Computed values

monoclinic BaSc2ZrS4 (C2/m), under biaxial strain of +1.5% in the (001) plane
functional: TPSS
calculated band gap: 0.0 eV

monoclinic YSc2N3 (P2/m)
functional: SCAN
calculated band gap: 0.4 eV

tetragonal Nb2CN (P4/nmm)
functional: DFT-PBEsol
calculated band gap: 0.0 eV

hexagonal TaNb5N6 (P-6)
functional: SCAN
calculated band gap: 0.0 eV

zinc-blende cadmium telluride (F-43m), [111] axis strained uniaxially by -1%
functional: r²SCAN+D3(BJ)
calculated band gap: 1.2 eV
experimental value: unstrained CdTe (F-43m): band gap 1.4 eV (298 K, direct)

Sn2ZrHfO6 (P4/mmm)
functional: mBJ
calculated band gap: 2.6 eV

trigonal MoRu2Co3 (P3m1)
functional: DFT-PBE
calculated band gap: 0.0 eV

trigonal ordered In0.75Ga0.25Se0.75S0.25 (P3m1), under biaxial strain of +1.5% in the (0001) plane
functional: HSE06@PBE
calculated band gap: 0.8 eV

cubic KCdCl3 (potassium cadmium trichloride) (Pm-3m)
functional: hybrid DFT (HSE06)
calculated band gap: 2.8 eV

cubic MgO (magnesium oxide) (Fm-3m)
functional: B3LYP
calculated band gap: 7.0 eV
experimental value: band gap 7.83 eV (rock salt)

L12 Ni3Pt, under biaxial strain of +2.25% in the (001) plane
functional: DFT-PBE
calculated band gap: 0.0 eV

monoclinic GeO2 (germanium dioxide) (C2/c), under biaxial strain of +0.5% in the (001) plane
functional: HSE06@PBE
calculated band gap: 5.5 eV
experimental value: unstrained GeO2 (rutile, P42/mnm): optical gap 5.35 eV (direct-allowed transition)

NaNbSe2 (P63/mmc)
functional: DFT (r2SCAN)
calculated band gap: 0.7 eV

trigonal InBN2 (P3m1)
functional: MS2
calculated band gap: 0.8 eV

chalcopyrite zinc tin phosphide (I-42d)
functional: DFT (r2SCAN)
calculated band gap: 1.3 eV
experimental value: band gap 1.45 eV (298 K)

1T-hafnium disulfide, +2% strain along the [11-20] axis, no transverse cell relaxation
functional: PBE+D3(BJ)
calculated band gap: 0.9 eV
experimental value: unstrained HfS2 (1T, CdI2-type, P-3m1): band gap 1.99 eV (300 K, optical absorption)

Ti4CN (I-4m2), +2% uniaxial strain along [100]
functional: DFT-PBEsol
calculated band gap: 0.0 eV

Ag2SnBr6 (Fm-3m), on the lattice of K2SnBr6
functional: HSE06@PBE
calculated band gap: 2.1 eV

trigonal Ta2NbCrN4 (P3m1), under biaxial strain of +3.6% in the (0001) plane
functional: AM05
remark: doubtful
calculated band gap: 0.0 eV

rutile titanium dioxide, under biaxial strain of +0.5% in the (001) plane
functional: revPBE
calculated band gap: 1.9 eV
experimental value: unstrained TiO2 (rutile, P42/mnm): band gap 3.05 eV (approximate)

trigonal CaMg2Bi2 (P-3m1)
functional: PBEsol+D3
calculated band gap: 0.4 eV

orthorhombic VAsBr (Cmmm), external pressure of 2 GPa
functional: HSE03
calculated band gap: 0.0 eV

hexagonal ZnSe (zinc selenide) (P63mc), using the ZnS cell parameters
functional: HSE06@PBE
calculated band gap: 3.2 eV
experimental value: unstrained ZnSe (wurtzite, P63mc): band gap 2.8 eV

CoCuAl2 (R3m), +2% biaxial strain in the (10-10) plane
functional: DFT-PBE
calculated band gap: 0.0 eV